Q: What does mTASK give for RuNaO3 (R-3c) (remark: not the ground state; doubtful)?
A: The net magnetic moment μ is 0.51 μB per atom.

Q: What does r2SCAN-L give for Ni6PdCo (P4/mmm)?
A: The net magnetic moment μ is 0.75 μB per atom.

Q: What does LDA (VWN) give for RhCrHf2 (P4/mmm)?
A: The net magnetic moment μ is 0.00 μB per atom.

Task: estimate the TASK result for VO (P-62m) (remark: doubtful: the run may have ended in a false, metastable or unconverged electronic or spin state).
Answer: net magnetic moment μ 0.51 μB per atom

Task: estimate the WC result for EuRh2 (Fd-3m) (-2.4% biaxial strain in the (001) plane).
Answer: net magnetic moment μ 2.11 μB per atom

Q: What does BEEF-vdW give for CoFeMn2O4 (I-4) (remark: not the ground state)?
A: The net magnetic moment μ is 1.92 μB per atom.

Task: estimate the r2SCAN meta-GGA result for In3Pd4Co (P2/m) (+0.8% biaxial strain in the (001) plane).
Answer: net magnetic moment μ 0.00 μB per atom

Q: What does DFT (PBEsol) give for Sn3Ni4CoY2 (P-4m2) (remark: doubtful)?
A: The net magnetic moment μ is 0.21 μB per atom.

Q: What does HSE06 hybrid DFT give for VSn2PtSe8 (P-3m1)?
A: The net magnetic moment μ is 0.08 μB per atom.

Q: What does HISS give for NbFeSr2O6 (C2/m) (+2.4% uniaxial strain along [010], other dimensions held) (remark: not the ground state)?
A: The net magnetic moment μ is 0.50 μB per atom.

Task: estimate the HSE06 hybrid DFT result for Ir2MnSm2 (C2/m).
Answer: net magnetic moment μ 2.17 μB per atom

Q: What does DFT-LDA give for WNi (Pm-3m) (on the lattice of NiMn)?
A: The net magnetic moment μ is 0.00 μB per atom.

Task: estimate the optB86b-vdW result for MoFeGa (Imm2) (spins parallel).
Answer: net magnetic moment μ 0.00 μB per atom

Task: estimate the HISS result for Sn3IrCe (I4mm) (on the lattice of CeIrGe3).
Answer: net magnetic moment μ 0.20 μB per atom

Q: What does BEEF-vdW give for Ni3CoFe4 (P4/mmm)?
A: The net magnetic moment μ is 1.71 μB per atom.

Task: estimate the PBEsol+SOC result for quaternary Heusler GaCoFeMn (F-43m) (+1.5% biaxial strain in the (001) plane).
Answer: net magnetic moment μ 0.76 μB per atom
In the lab, unstrained GaCoFeMn (F-43m) shows a saturation moment per atom of 0.8 μB (5 K, SQUID magnetometry).